Compound	Symmetry	Case	Theory	Remark	Result	lab value
CdSiO3	R32	-	PBE	-	formation energy -1.8 eV/atom	CdSiO3 (phase not stated): formation enthalpy -1189 kJ/mol (298 K)
Cu2GaAlO4	P-3m1	-	PBEsol	without LO-TO splitting	highest zone-center phonon 775 cm-1	-
Al2NCl	-	sheet	PBEsol+D3(BJ)	-	ionization potential 5.4 eV	-
SnTiSi2O8	Pmmm	-	PBE	-	hole mass (harmonic mean over directions) 1.776 m_e; shear modulus (Hill average) 120.7 GPa; Young's modulus (Hill average) 305.5 GPa	-
ordered Ge0.5Si2.5N4	I-4	under uniaxial strain of +1.5% in the [110] direction, other dimensions fixed	LDA	-	energy relative to the unstrained cell 3.191 meV/atom; uniaxial stress, positive in tension 7.227 GPa	-
WTaTe4	-	sheet, +1.5% biaxial strain in its plane	PBEsol	-	density of states within about 0.2 eV of the Fermi level 0.375 states/eV per atom	-
CoCuAl2	P4/mmm	-	MS2	-	magnetic moment 0.2 μB/atom	-
LuAu2In	Fm-3m	-1.5% equibiaxial strain in (001)	SevenNet-l3i5 (machine-learned potential)	-	energy relative to the unstrained cell 2.004 meV/atom; mean in-plane stress, positive in tension -0.999 GPa	-
2H-SiC	-	hexagonal wurtzite as starting point	SevenNet-l3i5+D3(BJ) (machine-learned potential)	-	energy relative to the P63mc (form 1) structure 0.62 meV/atom	-
Ni9Ga3C	P4/mmm	-1.5% equibiaxial strain in (001)	PBE	-	lattice constant a 3.667 Å; lattice constant c 10.81 Å; density 8.559 g/cm³; mean distance to the nearest neighbour 2.244 Å; shortest distance from Ni to its first shell of neighbours 1.833 Å; longest distance from Ni to its first shell of neighbours 2.593 Å	-
Zr2N2O	I4/mmm	-	LDA	-	volume 17 Å³/atom	-
wurtzite AlSb	-	+1% equibiaxial strain in (0001)	HSE06@PBE	-	calculated smallest direct gap 1.342 eV	unstrained AlSb (F-43m): smallest direct gap 2.3 eV
MgCd2STe2	Imm2	+1% equibiaxial strain in (100)	LDA	-	energy relative to the unstrained cell 1.284 meV/atom; mean in-plane stress, positive in tension 0.710 GPa	-
NiCuAl2	P3m1	-	EAM (force field)	doubtful: it relaxed to a cell whose proportions differ from the given one's by over 8%	lowest optical phonon at the zone centre (negative if imaginary) 85.07 cm⁻¹	-
Pd2Au3Ag	C2/m	+1% equibiaxial strain in (001)	PBEsol	-	volume 16 Å³/atom	-
Cd2SSe	-	sheet	r2SCAN	without LO-TO splitting	highest zone-center phonon 232 cm-1	-
LiSbS2	Pmmm	at p = 4 GPa	PBEsol	-	lattice constant a 3.350 Å; lattice constant b 3.508 Å; lattice constant c 6.904 Å; density 3.947 g/cm³; mean distance to the nearest neighbour 2.380 Å; shortest distance from Li to another atom 2.327 Å	-
LiVBr4	I41md	-	PBEsol	-	magnetic moment 0.3 μB/atom	-
TiSiO4	Cmmm	+0.5% equibiaxial strain in (001)	PET-OMat-S (machine-learned potential)	-	energy relative to the unstrained cell 0.586 meV/atom; mean in-plane stress, positive in tension 2.026 GPa	-
wurtzite GeC	P63mc	-	PBEsol	-	volume 12 Å³/atom	-
K5Sr2Sb3	I4/mmm	-	MACE-MPA-0 (machine-learned potential)	-	shear modulus (Hill average) 9.57 GPa; Young's modulus (Hill average) 23.97 GPa; elastic constant C11 32.48 GPa; elastic constant C12 13.85 GPa; elastic constant C13 9.07 GPa; elastic constant C33 20.97 GPa	-
Cs4SeS4	P-43m	+4.5% equibiaxial strain in (111)	PET-MAD-S 1.6 (machine-learned potential)	-	energy relative to the unstrained cell 10.19 meV/atom; mean in-plane stress, positive in tension 0.921 GPa	-
SnHfO2S	P4/mmm	at p = 4 GPa	PET-OMat-S (machine-learned potential)	-	volume 17 Å³/atom	-
wurtzite InN	-	-1.5% strain applied along the [0001] axis	LAK	-	calculated band gap 0.3 eV	unstrained InN (P63mc): band gap 0.7 eV (photoluminescence)